Computed values

| crystal | space group | case | observed | method | mean atomic volume [Å³/atom] |
|---|---|---|---|---|---|
| B2AsSb | R3m | - | - | PBE | 16.2 |
| hexagonal VMoTe4 | P-6m2, no. 187 | - | - | rev-vdW-DF2 | 25.2 |
| rutile MgF2 | P4_2/mnm, no. 136 | - | volume 10.73 Å³/atom (diffraction) | LDA | 10.4 |
| rhombohedral Sn3ZnO4 | R3m, no. 160 | external pressure of 1 GPa | - | LDA | 15.8 |
| BaSrTi2O6 | P4mm | +1% biaxial strain in the (110) plane | - | PBEsol | 12.4 |
| LiCu4BiO4 | C2 | -1.5% biaxial strain in the (001) plane | - | MACE-MPA-0 (machine-learned potential) | 14.0 |
| monoclinic ordered W0.5Mo0.5SeTe | Pm, no. 6 | -2% uniaxial strain parallel to [100] | - | rev-vdW-DF2 | 23.2 |
| orthorhombic ordered Zr0.5Ti0.5O2 | Cmmm, no. 65 | -1.5% uniaxial strain parallel to [001] | - | MACE-MPA-0 (machine-learned potential) | 11.9 |